First-principles data

[PBE] β-Sn3N4 (P63/m), (0001) surface, 5.2 Å film: surface energy = 1.54 J/m²
[PBE] orthorhombic HfWO5 (Pmma, orthorhombic), point defect Nb_W, 1 in 4 (remark: doubtful): theoretical widest gap near the Fermi level = 0.572 eV
[PBE] B1 HfC(001) slab, 4.7 Å film: work function = 3.01 eV [experiment: HfC (Fm-3m): work function = 3.47 eV (298 K)]
[PBEsol] tetragonal WSi2, neutral point defect Va_Si, 27-atom cell: density of states within about 0.4 eV of the Fermi level = 0.336 states/eV per atom
[WC] trigonal Ga2AlP3(11-20) slab (P3m1, trigonal), 3.8 Å film: theoretical band gap = 1.92 eV
[PBEsol] 211 MAX phase V2AlC(11-20) slab, 7.2 Å film: work function = 3.85 eV
[HSE06@PBE] monoclinic GeSi5N8 (Pm, monoclinic): theoretical widest gap near the Fermi level = 5.637 eV, theoretical gap between filled and empty levels = 5.637 eV
[PBEsol] triclinic Zn3Hg3S4Se2 (P1, triclinic): formation energy = -0.47 eV per atom
[revPBE] tetragonal SrPd2As2 (P4/mmm, tetragonal): density of states within about 0.4 eV of the Fermi level = 0.415 states/eV per atom
[MACE-MPA-0 (machine-learned potential)] NbWS3Te (P3m1), P substituting for S (site 2 of 3), 1 in 12 (remark: doubtful: it includes the strain energy of another functional's geometry): substitution energy = 1.19 eV
[PBEsol] monoclinic NbVO5 (Cc, monoclinic), point defect N_O (site 3 of 5), 10% N: lattice constant a = 12.40 Å, lattice constant b = 4.799 Å, lattice constant c = 5.475 Å, mean distance from the doped site to its nearest neighbour = 1.828 Å, change in volume per atom = 0.996 %
[optB86b-vdW] monoclinic ZrTiSe3Te (Pm, monoclinic): density of states within about 0.2 eV of the Fermi level = 0.297 states/eV per atom
[PBEsol] 2H-SiC, neutral point defect Si_C, 48-atom cell, Si-rich: formation energy = 3.54 eV
[PET-OMAD-S (machine-learned potential)] Nb2AsP (Imm2): bulk modulus = 167 GPa
[optB88-vdW] hexagonal ScHfSi(11-20) slab (P63/mmc, hexagonal), 9.3 Å film: density of states within about 0.2 eV of the Fermi level = 1.155 states/eV per atom
[r2SCAN] hexagonal ZrBr3 (P63/mcm, hexagonal) (remark: doubtful): density of states within about 0.4 eV of the Fermi level = 0.229 states/eV per atom
[PBE] zinc blende SiGe: theoretical widest gap near the Fermi level = 0.611 eV, theoretical gap between filled and empty levels = 0.611 eV [experiment: Si0.5Ge0.5 (alloy, amorphous): optical gap = 1.43 eV (film, hydrogenated a-Si,Ge:H, about 50 at.% Ge, magnetron sputtered, Tauc plot)]
[SevenNet-0 (machine-learned potential)] SrY2B2O7 (R32): volume = 18.7 Å³ per atom
[PET-OMat-S (machine-learned potential)] wurtzite CdSe (P63mc): volume = 29.9 Å³ per atom [experiment: volume = 28.05 Å³/atom (diffraction)]
[PBE+D3(BJ)] 1T-HfSe2 (P-3m1), sheet, 1 layer: ionization potential = 5.47 eV
[PBEsol] tetragonal Zn2SiO4(110) slab (I-42d, tetragonal), 7.5 Å film: electron affinity = 5.33 eV
[PBE+D3(BJ)] cuprostibite (Cu2Sb), neutral point defect Cu_Sb, 24-atom cell, Sb-rich (remark: doubtful: it includes the strain energy of another functional's geometry): formation energy = 1.29 eV
[PBE] cubic Nb6BiSb (Pm-3, cubic): density of states within about 0.4 eV of the Fermi level = 0.568 states/eV per atom
[PBE] monoclinic In3GaSb4(010) slab (Cm, monoclinic), 4.6 Å film: electron affinity = 3.82 eV
[rVV10] NbWSe3Te (P3m1): lattice constant a = 3.477 Å, lattice constant c = 13.42 Å
[HSE06@PBE] trigonal Na3Li3Sb2(11-20) slab (P3m1, trigonal), 5.1 Å film (remark: doubtful: the k-mesh, or the interpolation on it, may be too coarse): electron affinity = 1.84 eV
[LDA] monoclinic CrPd3Co2O6(010) slab (C2/m, monoclinic), 12.8 Å film: work function = 4.77 eV
[PBE+D3(BJ)] In6Te2Se3S (Cm), sheet, 2 layers: ionization potential = 5.43 eV
[PBEsol] orthorhombic In3Sb2As (Cmc21, orthorhombic): volume = 32.4 Å³ per atom
[PET-MAD-S 1.6 (machine-learned potential)] B2 MgSc (Pm-3m, cubic), neutral point defect Va_Mg, 32-atom cell, Mg-rich: formation energy = 1.62 eV
[r2SCAN] tetragonal ZrSiTe (P4/nmm, tetragonal), neutral point defect B_i, 24-atom cell: theoretical gap between filled and empty levels = 0.000 eV
[r2SCAN] Ti3MoAl8 (Imm2), neutral B interstitial, 24-atom cell: density of states within about 0.4 eV of the Fermi level = 0.458 states/eV per atom